crystal & space group & case & method & volume [Å³/atom] & expt. \\
\hline
GeGaSbSe & #156 & - & HSE06+D3(BJ) & 25.8 & - \\
SnCa$_3$Se$_4$ & #65 & - & r²SCAN & 26.8 & - \\
CuNiRuTa & #119 & - & r²SCAN-L & 13.6 & - \\
SrBi2O6 & P-31m & +1.5% biaxial strain in the (10-10) plane & GGA-PBEsol & 16.2 & unstrained SrBi2O6 (P-31m): volume 15.77 Å³/atom (diffraction) \\